Simulation summary

With r2SCAN, we obtain for Ca₃Pd₉B₂As in P-3m1 an unscreened plasma frequency of 2.04 eV, an rms electron group velocity at EF of 3.99 ×10⁵ m/s, a ρ0λ product of 51.4 ×10⁻¹⁶ Ω m², a lowest Drude plasma frequency of 1.88 eV, a max. plasma freq. of 2.11 eV and a ρ0λ along the best axis of 47.8 ×10⁻¹⁶ Ω m².
With r2SCAN, we obtain for TiV₂PdN in P4/mmm a cell volume per atom of 12.8 A^3/atom.
With r2SCAN, we obtain for SrCaLa2Co in P4/mmm an avg. Im ε_inter for λ from 800 to 2500 nm of 33.
Calculations on Ba₂PdCuSb₂ in P-6m2 with r2SCAN+rVV10 yield a 5p orbital population per Ba atom (occupied states) of 6.0, a Ba 5p-band center vs. EF (occupied states) of -13.37 eV, a 4d orbital population per Pd atom (occupied states) of 9.5, a Pd 4d-band center vs. EF (occupied states) of -2.55 eV, a 3d orbital population per Cu atom (occupied states) of 9.8 and a Cu 3d-band center vs. EF (occupied states) of -2.58 eV.
Calculations on In₂SiTe₆ in C2/c with r2SCAN+rVV10 yield an average Bader charge of In of 0.80 e, an average Bader charge of Si of 0.87 e and an average Bader charge of Te of -0.41 e.
With r2SCAN, we obtain for La2Mg2In3 in Cmcm a formation energy from the elements of -0.55 eV atom⁻¹.
With r2SCAN, we obtain for La₄Pd₁₂P in I4mm a 5d orbital population per La atom (occupied states) of 2.1, a La 5d-band center vs. EF (occupied states) of -3.44 eV, a 4f orbital population per La atom (occupied states) of 0.2, a La 4f-band center vs. EF (occupied states) of -2.98 eV, a 4d orbital population per Pd atom (occupied states) of 9.3 and a Pd 4d-band center vs. EF (occupied states) of -3.38 eV.
With r2SCAN, we obtain for Ruddlesden-Popper SrSm₂Al₂O₇ a B/G ratio of 1.65, a longitudinal speed of sound of 7.12 km/s, a transverse speed of sound of 4.12 km/s, an average sound velocity of 4.57 km/s, a Debye temperature of 605 K and a κph,min of 1.7 W/m·K. In the lab, it shows a mean speed of sound of 4.687 km/s (polycrystal, 94.8% dense, ultrasonic). In the lab, SrSm2Al2O7 (alloy, I4/mmm) shows a Debye temperature of 598 K (94.8% dense, from elastic constants, from ultrasonic sound velocities).
With r2SCAN+U, we obtain for SrNi₂Sn₂O₇ in I4/mmm a G-modulus of 87.3 GPa, an E-modulus of 223 GPa, a Poisson's coefficient ν of 0.28, a volumetric mass density of 6.44 g/cm^3, a bulk modulus of 167 GPa and a Ranganathan–Ostoja-Starzewski anisotropy index of 0.15.
With r2SCAN, we obtain for Ti₈PdSi₂Bi₄ in I-42m a magnitude of ms(Ti) with SOC of 0.45 Bohr magnetons.
Calculations on SrPdPtGe₂ in P4/nmm with r2SCAN yield a G-modulus of 35.6 GPa, an E-modulus of 96.0 GPa, a Poisson's coefficient ν of 0.35, a volumetric mass density of 9.01 g/cm^3, a bulk modulus of 105 GPa and a Ranganathan–Ostoja-Starzewski anisotropy index of 0.67.
With r2SCAN, we obtain for CoNi2PdN in P4/mmm a cell volume per atom of 10.8 A^3/atom.